First-principles data

Within DFT (PBE), S3Th2 [Pnma] is found to have a cell length b of 3.933 Å and a lattice parameter c of 10.906 Å. As measured, S3Th2 (Pnma) has a = 10.99, b = 3.96, c = 10.85 Å (diffraction, on the paper's own axes).
Within r2SCAN meta-GGA, CaSiN2 [Pbca] is found to have a cell length b of 10.186 Å and a lattice parameter c of 14.775 Å. In experiments on it, a = 5.123, b = 10.207, c = 14.823 Å (150 K, X-ray diffraction, on the paper's own axes).